DFT results

Crystal; Symmetry; Case; Theory; Mean atomic volume [Å3/atom]; measured
bcc tungsten; -; -; rSCAN; 16; volume = 15.85 Å³/atom (diffraction)
MgAl2O4 (magnesium aluminum oxide); R3m; -1% biaxial strain in the (0001) plane; GGA-PBE; 10; unstrained MgAl2O4 (Fd-3m): volume = 9.45 Å³/atom (diffraction)
monoclinic Nb6C5; C2/m; +1.5% biaxial strain in the (010) plane; GGA-PBEsol; 12; unstrained Nb6C5 (C2/m): volume = 12.00 Å³/atom (diffraction)
Sb2AlP2As; P3m1; -; PET-MAD-S 1.6 (machine-learned potential); 30; -
BaS (barium sulphide); P63/mmc; started as NiAs type; vdW-DF-cx; 33; BaS (Fm-3m): volume = 32.58 Å³/atom (diffraction)
TaWMo; Fmm2; -0.8% biaxial strain in the (001) plane; EAM (force field); 16; -
Bi2In2Co2O9; Pbam; -; PBE+U; 14; -
NaK3Cs2O2Te; P-4m2; -; MACE-MPA-0 (machine-learned potential); 36; -
GaAl2Sb3; P3m1; +2.4% uniaxial strain along [0001]; GGA-PBE; 31; -
δ′-niobium mononitride; P63/mmc; +1.6% uniaxial strain along [0001]; PET-MAD-S 1.6 (machine-learned potential); 11; unstrained NbN (P63/mmc): volume = 10.55 Å³/atom (diffraction)
TiZr6GeO16; C2; -; SevenNet-l3i5+D3(BJ) (machine-learned potential); 11; -
InAlS3; Cm; -; GGA-PBEsol; 21; -